DFT results

crystal; space group; method; result; experiment
tetragonal TiNb2Sn; No. 123; r²SCAN; "unscreened Drude plasma frequency ħω_p 4.15 eV; lowest unscreened intraband plasma energy over electric-field directions 3.89 eV; energy of the lowest plasmon mode 18.36 eV; solar absorptance at zero transmittance 39 %; visible transmittance T_vis at a film thickness of 10 nm 16 %; width of the hyperbolic region 0.00 eV"; -
tetragonal ZrZnGe; No. 139; r²SCAN; "unscreened Drude plasma frequency ħω_p 4.16 eV; lowest unscreened intraband plasma energy over electric-field directions 3.09 eV; energy of the lowest plasmon mode 16.76 eV; solar absorptance at zero transmittance 48 %; visible transmittance T_vis at a film thickness of 10 nm 26 %; width of the hyperbolic region 0.00 eV"; -
triclinic Mg2Zn4Ga3; No. 2; r²SCAN; "unscreened Drude plasma frequency ħω_p 6.90 eV; lowest unscreened intraband plasma energy over electric-field directions 6.12 eV; energy of the lowest plasmon mode 13.23 eV; plasmonic figure of merit −ε′/ε″ at 633 nm 0.66; solar absorptance at zero transmittance 23 %; visible transmittance T_vis at a film thickness of 10 nm 10 %"; -
tetragonal La2MgAg; No. 123; r²SCAN; "unscreened Drude plasma frequency ħω_p 3.62 eV; energy of the lowest plasmon mode 4.89 eV; width of the transparent window on the high-energy side of the plasmon 0.00 eV; plasmonic figure of merit −ε′/ε″ at 633 nm 0.52; solar absorptance at zero transmittance 40 %; visible transmittance T_vis at a film thickness of 10 nm 31 %"; -
rhombohedral dimolybdenum nitride (Mo2N); No. 166; r²SCAN; "unscreened Drude plasma frequency ħω_p 4.64 eV; lowest unscreened intraband plasma energy over electric-field directions 3.90 eV; energy of the lowest plasmon mode 13.22 eV; solar absorptance at zero transmittance 44 %; visible transmittance T_vis at a film thickness of 10 nm 21 %; width of the hyperbolic region 0.00 eV"; -
CaNiCuAl; R3m; r²SCAN; "unscreened Drude plasma frequency ħω_p 5.94 eV; lowest unscreened intraband plasma energy over electric-field directions 3.55 eV; energy of the lowest plasmon mode 11.92 eV; plasmonic figure of merit −ε′/ε″ at 633 nm 0.50; solar absorptance at zero transmittance 35 %; visible transmittance T_vis at a film thickness of 10 nm 40 %"; -
tetragonal ThCu4Al8; No. 139; r²SCAN; "unscreened Drude plasma frequency ħω_p 4.30 eV; lowest unscreened intraband plasma energy over electric-field directions 4.25 eV; energy of the lowest plasmon mode 16.09 eV; plasmonic figure of merit −ε′/ε″ at 633 nm 0.41; solar absorptance at zero transmittance 29 %; visible transmittance T_vis at a film thickness of 10 nm 15 %"; -
tetragonal La2Ag3Al5; No. 115; r²SCAN; "unscreened Drude plasma frequency ħω_p 3.71 eV; lowest unscreened intraband plasma energy over electric-field directions 2.98 eV; energy of the lowest plasmon mode 12.15 eV; plasmonic figure of merit −ε′/ε″ at 633 nm 0.24; solar absorptance at zero transmittance 36 %; visible transmittance T_vis at a film thickness of 10 nm 19 %"; -
tetragonal SrAg3Ge; No. 107; r²SCAN; "unscreened Drude plasma frequency ħω_p 4.00 eV; lowest unscreened intraband plasma energy over electric-field directions 3.76 eV; energy of the lowest plasmon mode 8.72 eV; solar absorptance at zero transmittance 44 %; visible transmittance T_vis at a film thickness of 10 nm 21 %; width of the hyperbolic region 0.00 eV"; -
monoclinic La6Rh2In; No. 12; r²SCAN; "unscreened Drude plasma frequency ħω_p 2.80 eV; lowest unscreened intraband plasma energy over electric-field directions 2.70 eV; energy of the lowest plasmon mode 10.96 eV; plasmonic figure of merit −ε′/ε″ at 633 nm 0.20; solar absorptance at zero transmittance 39 %; visible transmittance T_vis at a film thickness of 10 nm 23 %"; -
Pd9Si2Sb; P4/mmm; r²SCAN; "unscreened Drude plasma frequency ħω_p 3.03 eV; lowest unscreened intraband plasma energy over electric-field directions 2.70 eV; energy of the lowest plasmon mode 14.47 eV; plasmonic figure of merit −ε′/ε″ at 633 nm 0.08; solar absorptance at zero transmittance 38 %; visible transmittance T_vis at a film thickness of 10 nm 13 %"; -
orthorhombic Hg·NH3; No. 39; r2SCAN+rVV10; "unscreened Drude plasma frequency ħω_p 2.26 eV; lowest unscreened intraband plasma energy over electric-field directions 0.13 eV; energy of the lowest plasmon mode 0.92 eV; interband threshold energy Eib 1.88 eV; width of the transparent window on the high-energy side of the plasmon 0.96 eV; solar absorptance at zero transmittance 66 %"; -
orthorhombic LaNiZn2; No. 63; r²SCAN; "unscreened Drude plasma frequency ħω_p 4.08 eV; lowest unscreened intraband plasma energy over electric-field directions 3.09 eV; energy of the lowest plasmon mode 12.20 eV; solar absorptance at zero transmittance 41 %; visible transmittance T_vis at a film thickness of 10 nm 19 %; width of the hyperbolic region 0.00 eV"; -
hexagonal ordered Ba0.5Sr0.5Cu2Si; No. 187; r²SCAN; "unscreened Drude plasma frequency ħω_p 4.43 eV; lowest unscreened intraband plasma energy over electric-field directions 2.63 eV; energy of the lowest plasmon mode 11.54 eV; plasmonic figure of merit −ε′/ε″ at 633 nm 0.31; solar absorptance at zero transmittance 45 %; visible transmittance T_vis at a film thickness of 10 nm 43 %"; -
hcp In; P63/mmc; r²SCAN; "unscreened Drude plasma frequency ħω_p 10.39 eV; lowest unscreened intraband plasma energy over electric-field directions 10.21 eV; energy of the lowest plasmon mode 11.03 eV; plasmonic figure of merit −ε′/ε″ at 633 nm 3.9; solar absorptance at zero transmittance 8 %; visible transmittance T_vis at a film thickness of 10 nm 15 %"; In (I4/mmm): plasma energy 10.9 eV (unrestricted Drude plus two-Lorentz fit)
Y2Cu2Ag; P4/mbm; r²SCAN; "unscreened Drude plasma frequency ħω_p 4.18 eV; energy of the lowest plasmon mode 11.84 eV; plasmonic figure of merit −ε′/ε″ at 633 nm 0.83; solar absorptance at zero transmittance 36 %; visible transmittance T_vis at a film thickness of 10 nm 46 %; width of the hyperbolic region 0.00 eV"; -